First-principles data

SevenNet-0+D3(BJ) (machine-learned potential) run on RbLuSe2 [No. 166], [0001] axis strained uniaxially by +3% finished: mean atomic volume = 29.3 Å³/atom; vs lab value: unstrained RbLuSe2 (R-3m): volume = 29.06 Å³/atom (153 K, diffraction)
GW (G0W0 from PBEsol) run on Tl3AsS3 [No. 160], pressurized to 1.5 GPa finished: calculated direct gap Eg,dir = 0.959 eV
DFT-PBEsol run on FeCo3PtNi3 [No. 25], [010] axis strained uniaxially by +1.2% finished: mean atomic volume = 11.3 Å³/atom
DFT-PBE run on Ag2Cu3NiSn2 [No. 6], +3% (100) biaxial strain (remark: doubtful) finished: strain energy = 8.105 meV/atom
HSE06@PBE run on GeSi3C4 [No. 156], -0.5% (0001) biaxial strain finished: calculated direct gap Eg,dir = 4.381 eV
GFN1-xTB (tight binding) run on Ge7C [P-43m] (remark: without LO-TO splitting) finished: highest Γ-point phonon frequency = 311 cm⁻¹
DFT (LDA) run on NbWO5 [No. 38], -1.2% (001) biaxial strain finished: electronic density of states near the Fermi level (within about 0.2 eV) = 0.453 states/eV per atom
MEAM (force field) run on TiCo [Pm-3m], -1.5% biaxial strain in the (001) plane (remark: without LO-TO splitting) finished: highest Γ-point phonon frequency = 311 cm⁻¹